When Tl4Cu3CdF12 (Im-3) is calculated with r²SCAN, the maximum local magnetic moment is 0.76 Bohr magnetons, the Js is 0.12 T and the energy advantage of parallel spin alignment over the best alternative arrangement is 3 meV per magnetic atom. We ran r²SCAN on MgMnAl4Te8 (magnesium manganese aluminum telluride) (P-4, no. 81) (remark: the magnetic order is undecided) and found that its maximum local magnetic moment is 4.43 Bohr magnetons, its Js is 0.13 T and its energy advantage of parallel spin alignment over the best alternative arrangement is -3 meV per magnetic atom. When MnInO(BO3) (Pnma, no. 62) is calculated with r2SCAN+U, the maximum local magnetic moment is 4.19 Bohr magnetons, the Js is 0.00 T and the energy advantage of parallel spin alignment over the best alternative arrangement is -10 meV per magnetic atom. We ran r²SCAN on Zr4V4Ge3Si (Pmmn, no. 59) and found that its maximum local magnetic moment is 0.77 Bohr magnetons, its Js is 0.00 T, its spin polarization ratio at the Fermi energy (absolute value) is 0.00 % and its energy advantage of parallel spin alignment over the best alternative arrangement is -6 meV per magnetic atom. When Ni2SnI6 (nickel tin iodide) (R3m, no. 160) is calculated with r2SCAN+rVV10, the maximum local magnetic moment is 1.43 Bohr magnetons, the Js is 0.00 T and the energy advantage of parallel spin alignment over the best alternative arrangement is -3 meV per magnetic atom. When Ba2P (barium phosphide) (Fm-3m, no. 225) is calculated with r2SCAN+rVV10 (remark: the magnetic order is undecided), the maximum local magnetic moment is 0.07 Bohr magnetons, the Js is 0.07 T and the spin polarization ratio at the Fermi energy (absolute value) is 19 %. We ran r²SCAN on EuZrSi2O7 (C2, no. 5) (remark: the magnetic order is undecided) and found that its maximum local magnetic moment is 6.62 Bohr magnetons, its Js is 0.58 T and its energy advantage of parallel spin alignment over the best alternative arrangement is 1 meV per magnetic atom. When Mn3Ni3Al2 (R3m) is calculated with r²SCAN (remark: the magnetic order is undecided), the maximum local magnetic moment is 3.68 Bohr magnetons, the Js is 0.65 T, the spin polarization ratio at the Fermi energy (absolute value) is 28 % and the energy advantage of parallel spin alignment over the best alternative arrangement is -53 meV per magnetic atom. When Ba2Pa2Hf2SbN6 (I4/mmm, no. 139) is calculated with r2SCAN+rVV10 (remark: the magnetic order is undecided), the maximum local magnetic moment is 0.32 Bohr magnetons, the Js is 0.05 T, the spin polarization ratio at the Fermi energy (absolute value) is 100 % and the energy advantage of parallel spin alignment over the best alternative arrangement is -0.9 meV per magnetic atom. We ran r2SCAN+rVV10 on GaVI2Br (Pnma, no. 62) and found that its maximum local magnetic moment is 2.55 Bohr magnetons, its Js is 0.00 T and its energy advantage of parallel spin alignment over the best alternative arrangement is -7 meV per magnetic atom. We ran r²SCAN on Sc4AlN3 (scandium aluminum nitride) (Pmmn, no. 59) (remark: the magnetic order is undecided) and found that its maximum local magnetic moment is 0.29 Bohr magnetons, its Js is 0.05 T and its spin polarization ratio at the Fermi energy (absolute value) is 7 %. When NaGe30MoTe32 (R3m, no. 160) is calculated with r2SCAN+rVV10 (remark: the magnetic order is undecided), the maximum local magnetic moment is 2.20 Bohr magnetons, the Js is 0.02 T and the energy advantage of parallel spin alignment over the best alternative arrangement is 1 meV per magnetic atom. When Sr2RuTaO6 (strontium ruthenium tantalum oxide) (P21/c, no. 14) is calculated with r²SCAN, the maximum local magnetic moment is 0.61 Bohr magnetons, the Js is 0.09 T and the energy advantage of parallel spin alignment over the best alternative arrangement is 17 meV per magnetic atom. When Mg7Co2O9 (Fm-3m) is calculated with HSE06 (remark: the magnetic order is undecided), the maximum local magnetic moment is 2.62 Bohr magnetons and the Js is 0.00 T. We ran r²SCAN on Th8C4O (P3m1) and found that its maximum local magnetic moment is 0.11 Bohr magnetons, its Js is 0.00 T and its spin polarization ratio at the Fermi energy (absolute value) is 0.00 %. When intermetallic Na3Pd12Ag (Im-3m, no. 229) is calculated with r²SCAN (remark: the magnetic order is undecided), the maximum local magnetic moment is 0.15 Bohr magnetons, the Js is 0.08 T, the spin polarization ratio at the Fermi energy (absolute value) is 5 % and the energy advantage of parallel spin alignment over the best alternative arrangement is 1 meV per magnetic atom. When Ni4Co2O5(O2) (P-3m1, no. 164) is calculated with r2SCAN+U, the maximum local magnetic moment is 2.54 Bohr magnetons, the Js is 0.00 T and the energy advantage of parallel spin alignment over the best alternative arrangement is -84.8 meV per magnetic atom. When PbMnO3 (R-3) is calculated with r²SCAN, the maximum local magnetic moment is 2.47 Bohr magnetons, the Js is 0.00 T and the energy advantage of parallel spin alignment over the best alternative arrangement is -8.7 meV per magnetic atom. We ran r2SCAN+U on Ni31MnO32 (Pmmm) and found that its maximum local magnetic moment is 4.17 Bohr magnetons, its Js is 0.06 T and its energy advantage of parallel spin alignment over the best alternative arrangement is -107 meV per magnetic atom. When zinc-blende MnSe (F-43m, no. 216) is calculated with HSE06, the maximum local magnetic moment is 4.40 Bohr magnetons, the Js is 0.00 T and the energy advantage of parallel spin alignment over the best alternative arrangement is -83 meV per magnetic atom. When intermetallic Co2FeAl (P4/mmm, no. 123) is calculated with r²SCAN, the maximum local magnetic moment is 3.00 Bohr magnetons, the Js is 1.32 T, the spin polarization ratio at the Fermi energy (absolute value) is 55 % and the energy advantage of parallel spin alignment over the best alternative arrangement is 5 meV per magnetic atom. When Co2FeAl (Fm-3m) is measured, the saturation magnetisation is 1.23 T (bulk). When CoFe0.5Al0.5 (Pm-3m) is measured, the ordered moment is 2.68 μB (film, 10 nm, for Fe, 300 K, XMCD sum rules). We ran r²SCAN on Mn2GaCrS4 (manganese gallium chromium sulfide) (P21/m, no. 11) (remark: the magnetic order is undecided) and found that its maximum local magnetic moment is 4.02 Bohr magnetons, its Js is 0.00 T and its energy advantage of parallel spin alignment over the best alternative arrangement is -106.6 meV per magnetic atom. When gadolinite (Y2Be2FeSi2O10) is calculated with HSE06 (remark: the magnetic order is undecided), the maximum local magnetic moment is 3.40 Bohr magnetons, the Js is 0.26 T and the energy advantage of parallel spin alignment over the best alternative arrangement is 0.0 meV per magnetic atom. When Fe6Ga2B (iron gallium boride) (P-62m, no. 189) is calculated with r²SCAN, the maximum local magnetic moment is 2.70 Bohr magnetons, the Js is 1.68 T, the spin polarization ratio at the Fermi energy (absolute value) is 71 % and the energy advantage of parallel spin alignment over the best alternative arrangement is 42 meV per magnetic atom. We ran r²SCAN on intermetallic NiRu3Pt3 (Pnma, no. 62) (remark: the magnetic order is undecided) and found that its maximum local magnetic moment is 0.95 Bohr magnetons and its energy advantage of parallel spin alignment over the best alternative arrangement is -3.9 meV per magnetic atom. We ran r²SCAN on Y2Sc2SnSiO (C2/m, no. 12) and found that its maximum local magnetic moment is 0.20 Bohr magnetons, its Js is 0.12 T, its spin polarization ratio at the Fermi energy (absolute value) is 2 % and its energy advantage of parallel spin alignment over the best alternative arrangement is 5 meV per magnetic atom. When EuGa3Nb12O35F (P1, no. 1) is calculated with r²SCAN (remark: the magnetic order is undecided), the maximum local magnetic moment is 6.39 Bohr magnetons, the Js is 0.13 T and the energy advantage of parallel spin alignment over the best alternative arrangement is 0.0 meV per magnetic atom. We ran r²SCAN on CoNi2 (R-3m) and found that its maximum local magnetic moment is 2.01 Bohr magnetons, its Js is 1.22 T, its spin polarization ratio at the Fermi energy (absolute value) is 71 % and its energy advantage of parallel spin alignment over the best alternative arrangement is 31 meV per magnetic atom. When Nb3WSe8 (Cm) is calculated with r2SCAN+rVV10 (remark: the magnetic order is undecided), the maximum local magnetic moment is 0.47 Bohr magnetons, the Js is 0.04 T, the spin polarization ratio at the Fermi energy (absolute value) is 90 % and the energy advantage of parallel spin alignment over the best alternative arrangement is 0.0 meV per magnetic atom. We ran r2SCAN+U on NaFeTiO4 (sodium iron titanium oxide) (Pmc21, no. 26) and found that its maximum local magnetic moment is 4.00 Bohr magnetons, its Js is 0.00 T and its energy advantage of parallel spin alignment over the best alternative arrangement is -5 meV per magnetic atom. When intermetallic Sr3Rh4 (Immm, no. 71) is calculated with PBEsol (remark: the magnetic order is undecided), the maximum local magnetic moment is 0.32 Bohr magnetons, the Js is 0.00 T, the spin polarization ratio at the Fermi energy (absolute value) is 0.00 % and the energy advantage of parallel spin alignment over the best alternative arrangement is -2 meV per magnetic atom. When LiB24N24 (P-31m, no. 162) is calculated with r2SCAN+D4 (remark: the magnetic order is undecided), the maximum local magnetic moment is 0.08 Bohr magnetons and the Js is 0.03 T.